Calculated properties

tI16-B2CO (pressure: 5 GPa) was studied in r²SCAN, where its calculated band gap equals 3.49 eV. B2CaCu3 [P6/mmm, No. 191] was studied in SevenNet-l3i5 (machine-learned potential), where its bulk modulus equals 161 GPa. Ba2Rh2Zn [R-3m, No. 166] (ε_biax = -1.6% in the (0001) plane) was studied in r²SCAN, where its lowest optical phonon at the zone centre (negative if imaginary) equals 27.76 cm⁻¹. Ga2NSc6 [Fm-3m, No. 225] (ε_biax = +0.5% in the (001) plane) was studied in GGA-PBEsol, where its phonon-limited resistivity at 300 K equals 51.7 μΩ cm. Within r²SCAN+D3(BJ), NbO8Sc2Ta [P2, No. 3] is found to have an electron effective mass of 2.11 electron masses. Within GGA-PBEsol, RuCu3Al4 [P4/mmm] is found to have a density of states within about 0.2 eV of the Fermi level of 0.256 states/eV per atom, a shear modulus (Hill average) of 67.39 GPa, a Young's modulus (Hill average) of 175.8 GPa, an elastic constant C11 of 201.3 GPa, an elastic constant C12 of 117.7 GPa and an elastic constant C13 of 122.6 GPa. Within r²SCAN, barium digermanide (BaGe2) [P-3m1, No. 164] is found to have a volume of 27.9 Å³ per atom. Experimentally, BaGe2 (I41/amd) has a volume of 27.93 Å³/atom (diffraction). Within GGA-PBEsol, AuNbZn [Cmcm, No. 63] is found to have a density of states within about 0.2 eV of the Fermi level of 0.773 states/eV per atom. Within EV93, Al4BP5 [I-4m2, No. 119] is found to have a calculated smallest direct gap of 1.378 eV. Within HSE, Ag3CaMgSc [I4/mmm, No. 139] is found to have a calculated band gap of 0.00 eV. Within SevenNet-l3i5 (machine-learned potential), As3In5S3 [Pmm2, No. 25] is found to have a shear modulus (Hill average) of 13.35 GPa, a Young's modulus (Hill average) of 34.78 GPa, a Poisson's ratio (Hill average) of 0.303, a longitudinal speed of sound in a polycrystal of 3.228 km/s, a transverse speed of sound in a polycrystal of 1.716 km/s and an elastic Debye temperature of 184.1 K. Within DSH, Ba2O5RbTa [Immm, No. 71] is found to have a calculated smallest direct gap of 6.231 eV. VRh [Pm-3m] was studied in DFT-LDA (remark: doubtful: the cell is unstable against strain in DFT), where its elastic constant C11 equals 121.2 GPa, its elastic constant C12 equals 311.7 GPa and its elastic constant C44 equals 93.14 GPa. Within r²SCAN, TiMo3 [Cmcm] (on the lattice of TiV3) is found to have a phonon-limited resistivity at 300 K of 6.2 μΩ cm. Within r²SCAN, MgRh3Ti2 [P4/mmm, No. 123] is found to have a resistivity times mean free path, ρλ (along c) of 46.09 10⁻¹⁶ Ω m². A15 Nb3Si (uniaxially strained by +0.5% along [110]) was studied in HSE, where its calculated band gap equals 0.00 eV. As measured, unstrained Nb3Si (Pm-3n) has a band gap of 0 eV (a metal, no gap). Within HSE, PtPd5 [P-6m2] is found to have a calculated band gap of 0.00 eV. Within GGA-PBEsol, MgS4Se2Zn5 [P3m1, No. 156] ((0001)-plane biaxial strain: +2%, cell clamped out of plane) is found to have an energy relative to the unstrained cell of 8.031 meV/atom and a mean in-plane stress, positive in tension of 2.968 GPa. Within HSE03, CuI2Rb3 [Immm, No. 71] (at the lattice parameters of Rb3AuI2) is found to have a lowest optical phonon at the zone centre (negative if imaginary) of 36.39 cm⁻¹. Pd2Ta [Cmcm, No. 63] (ε_biax = +1.6% in the (001) plane) was studied in r²SCAN, where its lowest optical phonon at the zone centre (negative if imaginary) equals 30.26 cm⁻¹. BeS2Zn [P3m1, No. 156] (under uniaxial strain of -3% in the [1-100] direction, other dimensions fixed) was studied in HSE, where its calculated band gap equals 3.90 eV. Within GFN1-xTB (tight binding), In6NP4As [R3] (-1% biaxial strain in the (0001) plane) is found to have a volume of 24.6 Å³ per atom. F6HfMg [R-3, No. 148] was studied in DFT-LDA, where its electron effective mass equals 0.61 electron masses. platinous sulfide (PtS) [P42/mmc, No. 131] (sheared by +0.75% between the [110] and [001] axes) was studied in PET-MAD-S 1.6 (machine-learned potential), where its lowest optical phonon at the zone centre (negative if imaginary) equals 106.8 cm⁻¹.